DFT results

Formula; Symmetry; System; Theory; Remark; Result; experimental value
Zr₂VSe₆; -; Br dopant on a Se site in a sheet, 1 out of 24; r²SCAN; doubtful: it includes the strain energy of another functional's geometry; substitution energy -1.06 eV; -
HfRh₄Zn₂Al; #123; Ag dopant on a Rh site, 1 out of 16; PBEsol; -; average DOS within approximately ±0.4 eV of the Fermi level 0.213 states/eV per atom; -
TiNbO₄; #51; neutral Nb vacancy defect, simulation box of 24 atoms; r²SCAN; -; "average outward relaxation of the first-neighbor shell around the defect 0.251 angstrom; maximum host-atom displacement Δr_max 0.522 angstrom"; -
(1 1 0) CaMg₄La₅ surface; #123; 8.3 Å slab; PET-OMat-S (machine-learned potential); -; surface formation energy 0.63 J/m²; -
Sn₄Ge₄SeSTe₆; #6; -; PBEsol; -; "median optical transition energy 1.405 eV; mixing energy relative to Sn₂Ge₂STe₃ and Sn₂Ge₂SeTe₃ in the R3m structure 0.738 meV atom⁻¹"; -
Hf2NiAs; P21/m; -; OFR2; -; theoretical band gap 0.00 eV; -
(11-20) Ni₃Cu surface; #166; 6.2 Å slab; HSE06; -; theoretical band gap 0.00 eV; -
(10-10) RhPdO₂ surface; #166; 3.5 Å slab; PBEsol; -; theoretical band gap 0.00 eV; bulk RhPdO2 (R-3m): band gap = 0 eV (metallic, no gap)